First-principles data

OsLa<sub>6</sub>NaI<sub>12</sub> (space group No. 148); DFT-HSE06; cell volume per atom 43.8 Å³ per atom [expt.: volume = 42.10 Å³/atom (diffraction)]
ammonium bromide (NH<sub>4</sub>Br) (space group No. 215); optB86b-vdW; cell volume per atom 10.7 Å³ per atom [expt.: volume = 10.67 Å³/atom (diffraction)]
Sc<sub>4</sub>S<sub>3</sub> (space group No. 221); DFT-r2SCAN; cell volume per atom 19.3 Å³ per atom
ZnLiCsTe<sub>2</sub> (space group No. 119); r2SCAN+rVV10; cell volume per atom 30.7 Å³ per atom